Simulation summary

monoclinic Ba3Cu2As4 (barium copper arsenide) (space group #12)
functional: DFT (PBE)
ρ_calc: 5.496 g/cm3
average nearest-neighbor distance: 2.762 Å
lattice parameter a: 17.14 Å
lattice constant b: 4.423 Å
unit-cell parameter c: 7.282 Å
cell angle beta (conventional cell): 113.4 °

monoclinic Al3V3N8 (aluminum vanadium nitride) (space group #6)
functional: DFT (PBE)
calculated lowest direct bandgap: 0.683 eV

orthorhombic SiO2 (space group #70)
functional: DFT (PBEsol)
lattice parameter a: 4.754 Å
lattice constant b: 9.536 Å
unit-cell parameter c: 14.85 Å
ρ_calc: 2.371 g/cm3
average nearest-neighbor distance: 1.624 Å
measured: SiO2 (phase not stated): density = 2.65 g/cm³ (crystalline)

tetragonal PbCu2PAs (space group #99)
functional: DFT (PBE)
atomic volume: 21.4 Å³/atom

tetragonal BaTiO3 (space group P4mm)
functional: DFT (PBEsol)
atomic volume: 12.7 Å³/atom
measured: volume = 12.85 Å³/atom (diffraction)

trigonal Zn3HgS3Se (space group #156)
functional: DFT (PBEsol)
atomic volume: 21.5 Å³/atom

tetragonal Cu-Co-Al compound CuCoAl2 (space group #123)
functional: DFT (PBE)
compression modulus: 141 GPa

orthorhombic HfTi3O8 (hafnium titanium oxide) (space group #47), +1.6% uniaxial deformation along [010], cell otherwise fixed
functional: DFT (PBEsol)
strain energy per atom: 3.551 meV/atom
stress along the uniaxial loading direction (positive for tension): 6.954 GPa

monoclinic YSc4InN6 (yttrium scandium indium nitride) (space group #8)
functional: DFT (PBEsol)
lattice parameter a: 16.70 Å
lattice constant b: 3.239 Å
unit-cell parameter c: 5.602 Å
ρ_calc: 5.424 g/cm3
average nearest-neighbor distance: 2.238 Å
cell angle beta (conventional cell): 109.2 °

monoclinic ZrO2 (space group P21/c)
functional: DFT (PBE)
lattice parameter a: 5.176 Å
lattice constant b: 5.228 Å
unit-cell parameter c: 5.364 Å
ρ_calc: 5.721 g/cm3
average nearest-neighbor distance: 2.088 Å
cell angle beta (conventional cell): 99.68 °
measured: a = 5.148, b = 5.203, c = 5.316 Å (on the paper's own axes), density = 5.7 g/cm³ (monoclinic)

trigonal GaIn2PAs2 (space group #156), under uniaxial strain of +2% in the [0001] direction
functional: DFT (PBEsol)
remark: without LO-TO splitting
highest Γ-point phonon frequency: 307 cm-1

Sb2SeTe2, sheet, -0.5% biaxial strain in its plane
functional: PET-OMat-S (machine-learned potential)
strain energy per atom: 0.338 meV/atom
mean normal membrane stress (tension positive): -0.342 N/m

trigonal GeC5 (space group #156), (0001) plane strained biaxially by +2.4%
functional: DFT (PBEsol)
remark: without LO-TO splitting
highest Γ-point phonon frequency: 1226 cm-1

TiBr2 (titanium bromide), sheet, same cell size and shape as ZrBr2
functional: DFT-LDA
remark: doubtful: the gap is so narrow that the bands may be inverted
m_e*: 1.02 mₑ

Rb2AgSbCl6 (space group Fm-3m), +2.4% biaxial strain in the (111) plane
functional: r²SCAN+D3(BJ)
calculated lowest direct bandgap: 2.547 eV

fcc Rh
functional: DFT (PBEsol)
polycrystalline transverse sound velocity: 3.720 km s⁻¹
elastic-constant Debye temperature T_D: 516.5 K
measured: transverse speed of sound = 3470 m/s, Debye temperature = 478 K (from the low-temperature heat capacity, on a sample of 99.98% purity)

rhombohedral NaKO8I2 (space group #166)
functional: DFT (PBEsol)
remark: doubtful
average nearest-neighbor distance: 1.926 Å
unit-cell parameter c: 19.89 Å

Sr2ZrHfO6 (space group P4/mmm)
functional: r2SCAN meta-GGA
remark: doubtful: it includes the strain energy of another functional's geometry
formation energy per atom: -3.58 eV atom⁻¹

TaNbW2Se8 (space group P-6m2)
functional: r²SCAN+rVV10
average DOS within approximately ±0.4 eV of the Fermi level: 0.352 states/eV per atom

Cs2AgYCl6 (space group Fm-3m), +3% uniaxial strain along [001]
functional: DFT (PBEsol)
calculated lowest direct bandgap: 3.921 eV

Nb2PtPdSi2 (space group Pmn21), +3% biaxial strain in the (001) plane
functional: DFT (PBEsol)
average DOS within approximately ±0.4 eV of the Fermi level: 0.561 states/eV per atom
strain energy per atom: 28.15 meV/atom
mean in-plane stress σ_∥ (positive = tensile): 9.917 GPa

monoclinic MnCaGe2O6 (space group #15)
functional: PBE+U
lattice parameter a: 10.40 Å
lattice constant b: 9.272 Å
unit-cell parameter c: 5.524 Å
cell angle beta (conventional cell): 104.0 °
measured: a = 10.267, b = 9.145, c = 5.46 Å (1.4 K, neutron powder diffraction, on the paper's own axes)

NbWTe4 (niobium tungsten telluride), sheet
functional: revPBE
remark: doubtful: the average over energy may be far from the value at the Fermi level itself, and can even change the other way
average DOS within approximately ±0.2 eV of the Fermi level: 0.645 states/eV per atom

tetragonal PbSb2Te4 (space group #119)
functional: DFT (PBEsol)
atomic volume: 34.9 Å³/atom